{"compound": "LiNbIrAl", "space_group": "P4222", "method": "DFT-r2SCAN", "ΔE_f [eV atom⁻¹]": -0.4}
{"compound": "RuPdSi₂", "space_group": "P4mm, #99", "method": "MACE-MPA-0 (machine-learned potential)", "c11 [GPa]": 174.7, "c12 [GPa]": 178.0, "c13 [GPa]": 120.3, "c33 [GPa]": 322.4, "c44 [GPa]": 89.04}
{"compound": "NbLa₃O₇", "space_group": "Cmcm, #63", "system": "uniaxial strain ∥ [010]: +1.6%", "method": "DFT-HSE06", "maximum distance from Nb to its first-shell neighbors [Å]": 1.992, "average strain perpendicular to the loading direction [%]": -0.320}
{"compound": "Ti4WCu3", "space_group": "P4/mmm", "method": "DFT-PBEsol", "net magnetization [Bohr magnetons per atom]": 0.2}
{"compound": "In6P4AsSb", "space_group": "P3m1", "system": "-1% biaxial strain in the (0001) plane", "method": "GFN1-xTB (tight binding)", "strain energy [meV atom⁻¹]": 1.789, "average in-plane stress (tensile positive) [GPa]": -0.994}
{"compound": "Bi₂YbO₄I", "space_group": "P4/mmm, #123", "method": "DFT-r2SCAN", "a-axis length [Å]": 3.899, "lattice parameter c [Å]": 9.729, "mass per unit volume [g/cc]": 8.779, "average nearest-neighbor distance [Å]": 2.405, "measured": "a = 3.866, c = 9.505 Å (tetragonal P4/mmm, 30 K, time-of-flight neutron powder diffraction)"}
{"compound": "MgGeO₃", "space_group": "R3, #146", "system": "R3 ordering, 88% unlike pairs", "method": "DFT-HSE06", "total energy minus that of the R3̄ configuration in which 25% of pairs are unlike [meV atom⁻¹]": 77.55}
{"compound": "C₆H₁₁NSe₅", "space_group": "P1, #1", "method": "r²SCAN+D3(BJ)", "volume [A^3/atom]": 13}
{"compound": "PtZr₆Se₂", "space_group": "P6̄2m, #189", "method": "optPBE-vdW", "theoretical VBM–CBM gap [eV]": 0.0}
{"compound": "Ni₂CaBaSi₂", "space_group": "P4mm, #99", "method": "DFT-r2SCAN", "ΔE_f [eV atom⁻¹]": -0.5}
{"compound": "Sn₃STe₂", "space_group": "Cm, #8", "method": "DFT-HSE06", "theoretical E_g^dir [eV]": 0.365, "directionally averaged hole effective mass (harmonic mean) [mₑ]": 0.081}
{"compound": "RhMn₅", "space_group": "P4/mmm, #123", "method": "DFT-PBEsol", "electronic DOS in a window of about ±0.2 eV centered on the Fermi energy [states/eV per atom]": 1.329, "spin polarisation of the electronic states near the Fermi level [%]": 74.79, "shear modulus (VRH average) [GPa]": 74.69, "aggregate Young's modulus Y (VRH) [GPa]": 198.2, "c11 [GPa]": 230.9, "c12 [GPa]": 183.0}
{"compound": "In₃Ir₂Co", "space_group": "P3̄m1, #164", "system": "constrained to the CoNi₂In₃ lattice", "method": "DFT-PBEsol", "electronic DOS in a window of about ±0.2 eV centered on the Fermi energy [states/eV per atom]": 0.467, "spin polarisation of the electronic states near the Fermi level [%]": 41.92, "highest spin moment of any atom [μB]": 0.566, "MCA energy (positive for easy-axis anisotropy) [meV atom⁻¹]": 0.021, "magnetocrystalline anisotropy constant K (K > 0 for an easy axis) [MJ/m³]": 0.228, "μ_orb of the most magnetic element [μB]": 0.035}
{"compound": "AlSb", "space_group": "Cmcm, #63", "method": "DFT-r2SCAN", "remark": "doubtful: it relaxed to a cell whose proportions differ from the given one's by over 8%", "electronic DOS in a window of about ±0.2 eV centered on the Fermi energy [states/eV per atom]": 0.378, "mean Fermi speed [10⁵ m/s]": 7.574, "energy per atom referenced to the Cm structure [meV atom⁻¹]": -148.9}
{"compound": "VAg₃Sc₃Te₈", "space_group": "R3̄m, #166", "method": "PBEsol+SOC", "theoretical VBM–CBM gap [eV]": 0.0}
{"compound": "GeSn₂Zn₃O₆", "space_group": "P4mm, #99", "method": "DFT (LDA)", "remark": "doubtful", "directionally averaged hole effective mass (harmonic mean) [mₑ]": 0.840}
{"compound": "Cu₃Rh₅", "space_group": "Cmmm, #65", "system": "constrained to the Pt₅Cu₃ lattice", "method": "DFT (LDA)", "electronic DOS in a window of about ±0.2 eV centered on the Fermi energy [states/eV per atom]": 1.592}
{"compound": "RuZrSr₂O₆", "space_group": "I4/m, #87", "method": "DFT-PBEsol", "volume [A^3/atom]": 13}
{"compound": "Au₃Mn₂", "space_group": "I4/mmm, #139", "system": "(001) biaxial strain, ε = +2%", "method": "DFT-PBEsol", "volume [A^3/atom]": 16}
{"compound": "Zn₃Ni₂Nb", "space_group": "P4/mmm, #123", "method": "AM05", "electronic DOS in a window of about ±0.2 eV centered on the Fermi energy [states/eV per atom]": 0.523}
{"compound": "Zr₂HfC₂", "space_group": "P3m1, #156", "method": "DFT-PBEsol", "volume [A^3/atom]": 15}
{"compound": "CaSbNO₂", "space_group": "I4/mcm, #140", "method": "sX-LDA", "theoretical VBM–CBM gap [eV]": 1.2}
{"compound": "Co2NiAl4", "space_group": "R-3m", "method": "LAK", "electronic DOS in a window of about ±0.2 eV centered on the Fermi energy [states/eV per atom]": 0.432}
{"compound": "AlPdSr₂", "space_group": "R3m, #160", "method": "DFT-HSE06", "remark": "without LO-TO splitting", "ω_max(Γ) [cm^-1]": 262}
{"compound": "BiTe", "space_group": "P63/mmc", "method": "WC", "theoretical VBM–CBM gap [eV]": 0.0}
{"compound": "GaIn₂P₂As", "space_group": "Immm, #71", "system": "pressurized to 5 GPa", "method": "DFT-r2SCAN", "volume [A^3/atom]": 19}
{"compound": "Cu₃Se₂", "space_group": "R32, #155", "method": "SevenNet-l3i5 (machine-learned potential)", "volume [A^3/atom]": 17, "measured": "Cu3Se2 (P-421m): volume = 17.54 Å³/atom (diffraction)"}
{"compound": "ZnMg₇", "space_group": "P6̄m2, #187", "method": "DFT-PBEsol", "remark": "doubtful", "electronic DOS in a window of about ±0.2 eV centered on the Fermi energy [states/eV per atom]": 0.330}
{"compound": "AuPt₄Ti₅", "space_group": "P4/mmm, #123", "method": "DFT-r2SCAN", "ΔE_f [eV atom⁻¹]": -0.9}
{"compound": "Al₂Fe₂Y", "space_group": "I4/mmm, #139", "method": "DFT-r2SCAN", "speed of sound (shear waves, polycrystal) [km s⁻¹]": 2.896, "Debye temperature from elastic wave velocities [K]": 374.0}
{"compound": "Cr₅V₃", "space_group": "P4/mmm, #123", "system": "(110) biaxial strain, ε = +1%", "method": "DFT-r2SCAN", "electronic DOS in a window of about ±0.2 eV centered on the Fermi energy [states/eV per atom]": 0.601, "average in-plane stress (tensile positive) [GPa]": 3.600}
{"compound": "CuNi", "space_group": "Pm3̄m, #221", "method": "DFT-PBEsol", "net magnetization [Bohr magnetons per atom]": 0.1}